* RhPd, (0001) film, about 9 Å thick ({0001} on the underlying hexagonal axes), with Au for the outermost Pd: HSE06 DOS near EF (about ±0.2 eV) 0.639 states/eV per atom
* La2ScAlO6 [P21/c], strontium incorporated on the scandium sublattice, 1 in 4: r2SCAN+D3(BJ)-ATM total spin moment per cell 1 μ_B, largest single-site spin moment (m_max) 0.119 μ_B
* Ti2NbTa2C5 [R-3m], tungsten incorporated on the titanium sublattice, 1 in 8: r2SCAN cell parameter a 3.125 Å, c 38.21 Å, mean distance between the dopant and its 6 nearest neighbours 2.185 Å, change in average atomic volume -0.066 %
* Al3B2As5 [Imm2], (100) surface plane, 5.6 Å film: PBEsol+D3 (remark: doubtful: it includes the strain energy of another functional's geometry) surface energy 1.10 J/m²
* CoBiAsO5 [P-1], tin incorporated on the bismuth sublattice, 1 in 4: HSE06 substitution energy E_sub 0.52 eV
* Mg3Y3Ir2Au [P-62m], (10-10) surface, 6.4 Å film: v2-sregTM DOS near EF (about ±0.2 eV) 0.591 states/eV per atom
* normal spinel MgAl2O4, copper incorporated on the aluminum sublattice, 1 in 16: GW (G0W0@r2SCAN) theoretical HOMO-LUMO gap 4.163 eV
* Ag2Cr2SiS6 [C2/m], P substituting for S (3-fold site), 1 in 18: PET-OMat-S (machine-learned potential) (remark: not the ground state) substitution energy E_sub 1.53 eV
* BaTiAs2O8 [P-3], neutral native titanium interstitial, 36-atom cell, from the pure elements: OFR2 (remark: doubtful: it includes the strain energy of another functional's geometry) defect formation enthalpy ΔHf -3.44 eV
* MgIrZn [C2/m], neutral magnesium-on-zinc antisite, 36-atom cell: HSEsol DOS near EF (about ±0.4 eV) 0.399 states/eV per atom
* Fe5Ni6Ge, (001) film, about 10 Å thick (on the ordered crystal's own axes), with Co for the outermost Fe: GAM total magnetic moment per atom 1.29 μ_B/atom
* LaY2AlC [P2/m], Ba substituting for La, 1 in 6: HSEsol DOS near EF (about ±0.4 eV) 0.416 states/eV per atom
* chalcopyrite CuBS2, titanium incorporated on the copper sublattice, 10% Ti: HSE06 theoretical largest gap near EF 1.161 eV, theoretical HOMO-LUMO gap 0.064 eV, total spin moment per cell 2.978 μ_B, largest single-site spin moment (m_max) 1.729 μ_B [lab value: CuBS2 (I-42d): optical gap 3.61 eV (at an unstated temperature, by diffuse reflectance, on a powder)]
* Ag3BrI2 [Cm], neutral O interstitial, 30-atom cell, from the pure elements: PBEsol defect formation enthalpy ΔHf 0.81 eV
* Ag9Cu [P2/m]: HSE06 DOS near EF (about ±0.4 eV) 0.221 states/eV per atom
* ReB2-type RuB2 [P63/mmc], (10-10) surface, 7.5 Å film: PBEsol theoretical band gap 0.00 eV [lab value: bulk RuB2 (orthorhombic layered, puckered boron honeycomb, Pmmn): band gap 0 eV (metallic, no gap)]
* Au7In2Ga2 [C2/m]: HSE06 E_form -0.15 eV atom⁻¹
* Ca5MnP4 [Cm], neutral missing calcium atom (site 5 of 5), 30-atom cell, from the pure elements: PBEsol (remark: not the ground state) defect formation enthalpy ΔHf 2.91 eV
* YbAl2Si2 [P-3m1], (11-20) surface, 12.4 Å film: HSE06 theoretical band gap 0.00 eV
* Sn4Si3Ge5 [P3m1], neutral silicon-on-tin antisite (site 4 of 4), 36-atom cell, from the pure elements: PET-OMat-S (machine-learned potential) defect formation enthalpy ΔHf -0.03 eV
* AgCu7 [P2/m], neutral missing copper atom (site 1 of 5), 32-atom cell: r2SCAN DOS near EF (about ±0.4 eV) 0.281 states/eV per atom
* Heusler NbCo2Al, (110) surface plane, 8.3 Å film: PBEsol work function 4.53 eV
* Sn2SeTe [I41/amd]: rSCAN cell volume per atom 30.0 Å³/atom
* TaWMoP3 [R3], vanadium incorporated on the tungsten sublattice, 1 in 4: HSE06 substitution energy E_sub -0.97 eV
* Li3NdBi2 [P-3m1], (11-20) surface plane, 4.7 Å film: PBEsol+SOC DOS near EF (about ±0.2 eV) 0.963 states/eV per atom, largest single-site spin moment (m_max) 3.091 μ_B, maximum magnitude of the site-projected orbital moment 2.040 μ_B
* Hf2S3Te [Pm], sheet, 1 layer: HSE06+D3 theoretical band gap 0.53 eV
* Fe3Sn, (10-10) film, about 9 Å thick: MS-PBEl DOS near EF (about ±0.2 eV) 0.609 states/eV per atom, spin polarization near the Fermi level -28.89 %, largest single-site spin moment (m_max) 2.623 μ_B
* Zr2FeSi2 [P4/mbm], (100) surface plane, 6.1 Å film: BEEF-vdW (remark: doubtful: it includes the strain energy of another functional's geometry) surface energy 2.26 J/m²
* LaCu2BiO2Se2 [P4mm], antimony incorporated on the bismuth sublattice, 1 in 4: PBEsol theoretical largest gap near EF 0.266 eV, theoretical HOMO-LUMO gap 0.266 eV
* Y3PdAg2 [P-3m1], (11-20) surface plane, 5.0 Å film: r2SCAN theoretical band gap 0.00 eV
* Au2InSn, (11-20) film, about 8 Å thick (on the ordered crystal's own axes), with Bi for the outermost In: HSE06 theoretical band gap 0.00 eV
* Nb3Al2 [P4/mbm], (100) surface plane, 10.4 Å film: HSE12s DOS near EF (about ±0.2 eV) 0.606 states/eV per atom